compound & space group & method & atomic volume [Å³/atom] & experiment \\
\hline
molybdenum trifluoride & Pm$\bar{3}$m & SCAN+rVV10 & 17.2 & volume = 14.81 Å³/atom (diffraction) \\
NbRhNi$_{2}$ intermetallic & P4/mmm & r2SCAN+rVV10 & 12.8 & - \\